crystal, space group, case, measured, functional, remark, calculated band gap [eV]
AlInSi2O7, C2, -, -, TASK, -, 5.6
FeCu5Pt2, "I4/mmm, #139", -, -, DFT-PBEsol, not the ground state, 0.0
MgHgS2, Pmc21, -, -, SCAN+rVV10, -, 1.5
HfMoCu, "P4/nmm, #129", -, -, DFT-HSE06, -, 0.0
brownmillerite barium indate, -, uniaxial [100] strain of +1.2%, "Ba2In2O5 (Ima2): optical gap 2.94 eV (at an unstated temperature, by diffuse reflectance spectroscopy, on a polycrystal)", DFT-PBEsol, -, 0.9
Ge4SnSSe4, "R3m, #160", -, -, DFT-HSE06, -, 0.6
AgInS2 (silver indium sulfide), "P3m1, #156", -, AgInS2 (phase not stated): band gap 1.87 eV (approximate), DFT-HSE06, -, 0.0
Cd2Sn2As2BiSb, "C2, #5", under 0.5 GPa, -, DFT (LDA), -, 0.0